Experimentally, unstrained Ga0.5In0.5Sb (alloy, F-43m) has a band gap of 0.34 eV. ordered Ga0.5In0.5Sb in P3m1 (+2% equibiaxial strain in (0001), other strain components zero) was studied in DFT-LDA, where its theoretical band gap equals 0.00 eV.
Within r2SCAN meta-GGA, stannite CuZn2GaS4 (uniaxial strain ∥ [001]: -1%) is found to have a lowest optical phonon at the zone centre (negative if imaginary) of 86.98 cm⁻¹, a mean electronic relative permittivity of 6.289 and a long-wavelength refractive index (mean over directions) of 2.508.
ordered Ga0.75Al0.25As in P3m1 (uniaxial strain ∥ [0001]: -1.5%) was studied in DFT (PBEsol), where its volume equals 22.8 Å³ per atom.
ZnGa2Te4 (zinc gallium telluride) in Ama2 was studied in PBE+D3, where its volume equals 30.4 Å³ per atom.
CsCl-type TiCu (initially CsCl-type) was studied in DFT (PBE), where its magnetic moment equals 0.43 μB per atom.
A sheet of InSc3SeTe5 (on the lattice of BiSc3SeTe5) was studied in DFT-LDA, where its theoretical band gap equals 0.00 eV.
Within PBE+U, ScBi2FeO6 in R3 (+1% equibiaxial strain in (0001), other strain components zero) is found to have a magnetic moment of 0.50 μB per atom.
In experiments on unstrained NbC (Fm-3m), the Debye temperature is 790 K (calorimetric, T³ term of the low-temperature heat capacity). Within MACE-MPA-0 (machine-learned potential), NaCl-type niobium carbide (cell parameters taken from NbN) is found to have a longitudinal speed of sound in a polycrystal of 9.079 km/s, a transverse speed of sound in a polycrystal of 4.970 km/s and an elastic Debye temperature of 741.5 K.
ordered Si0.5Ge0.5 in P63/mmc was studied in PET-MAD-S 1.6 (machine-learned potential), where its volume equals 17.7 Å³ per atom.
trigonal tellurium (uniaxial strain ∥ [1-100]: +0.75%) was studied in PET-OMAD-S (machine-learned potential), where its lowest optical phonon at the zone centre (negative if imaginary) equals 74.71 cm⁻¹.
Within r2SCAN meta-GGA, Zn2CdHgTe4 in Cm (remark: doubtful: it includes the strain energy of another functional's geometry) is found to have a formation energy of -0.46 eV per atom.
When CaI2 (P-3m1) is measured, the band gap is 6.0 eV. CaI2 (calcium iodide) in P42/mnm was studied in GW (G₀W₀@LDA), where its theoretical band gap equals 5.60 eV.